Calculated properties

At the r²SCAN level, ZnMoO4 in I41/a shows a cell volume per atom of 11.2 Å³ per atom. When ZnMoO4 (P-1) is measured, the volume is 14.27 Å³/atom (diffraction).

According to HSE06, Tl₂LaAcTe₃Se in Pm, #6 has a cell volume per atom of 38.3 Å³ per atom.

According to r²SCAN, Co₂BaSi in P6₃/mmc, #194 ((0001) biaxial strain, ε = -3.6%) (remark: doubtful) has a cell volume per atom of 19.6 Å³ per atom.

According to HSE06, 87R-SiC in R3m (-2.4% biaxial strain in the (11-20) plane) has a cell volume per atom of 9.9 Å³ per atom. As measured, unstrained SiC (R3m) has a volume of 10.34 Å³/atom (diffraction).

At the r²SCAN level, ordered Ga₁.₅Al₁.₅N₂P in P3m1, #156 (-4.5% uniaxial strain parallel to [112̄0]) shows a cell volume per atom of 13.2 Å³ per atom.

At the r²SCAN level, MoSbF₆ in R3̄, #148 shows a cell volume per atom of 15.5 Å³ per atom.

According to MACE-MPA-0 (machine-learned potential), IrRuSr₈O₁₂ in R3̄, #148 has a cell volume per atom of 15.3 Å³ per atom.

At the PET-OMat-S (machine-learned potential) level, Fe6ZnSi in P-6m2 shows a cell volume per atom of 11.7 Å³ per atom.

According to HSE06, Ag2Zn2AlGaTe6 in P1 has a cell volume per atom of 30.3 Å³ per atom.

At the LDA level, Sn₂CoRhBa in P4/nmm, #129 shows a cell volume per atom of 21.2 Å³ per atom.

According to MACE-MPA-0 (machine-learned potential), PbPt₂Sc in Cmcm, #63 has a cell volume per atom of 20.2 Å³ per atom.

At the MACE-MPA-0 (machine-learned potential) level, MgZnCu2N in P4/mmm (remark: doubtful: it relaxed to a cell whose proportions differ from the given one's by over 8%) shows a cell volume per atom of 13.4 Å³ per atom.

At the PET-OMat-S (machine-learned potential) level, ordered Sn₀.₇₅Ge₀.₂₅Te in Pmmm, #47 shows a cell volume per atom of 31.4 Å³ per atom.

At the PBEsol level, Sr2ScBiO6 in Fm-3m shows a cell volume per atom of 13.9 Å³ per atom.

According to vdW-DF2, Mg2GaBiO6 in R3 has a cell volume per atom of 11.9 Å³ per atom.

At the r²SCAN level, ScInAl2N4 in Cmmm shows a cell volume per atom of 10.4 Å³ per atom.

According to PBEsol, Fe₂BiF₉ in P321, #150 (remark: not the ground state) has a cell volume per atom of 14.5 Å³ per atom.

At the r²SCAN level, BiZr₂Y₂Sb in Cmcm, #63 shows a cell volume per atom of 26.0 Å³ per atom.

According to r2SCAN+D3(BJ)-ATM, C12H12N2Te2 in P-1 has a cell volume per atom of 11.4 Å³ per atom. When C12H12N2Te2 (P-1) is measured, the volume is 11.63 Å³/atom (93 K, diffraction).

According to LDA, CsSiN in P4/nmm has a cell volume per atom of 28.5 Å³ per atom.

At the SevenNet-l3i5 (machine-learned potential) level, FePt6Cd in P4/mmm shows a cell volume per atom of 15.6 Å³ per atom.

According to r2SCAN+rVV10, NiV₁₁ in Immm, #71 has a cell volume per atom of 12.9 Å³ per atom.

According to r2SCAN+rVV10, As₄S₃ in R3̄m, #166 has a cell volume per atom of 21.5 Å³ per atom. When As4S3 (Pnma) is measured, the volume is 26.08 Å³/atom (diffraction).

According to PBEsol, SnHgK₂S₄ in C2, #5 has a cell volume per atom of 27.6 Å³ per atom.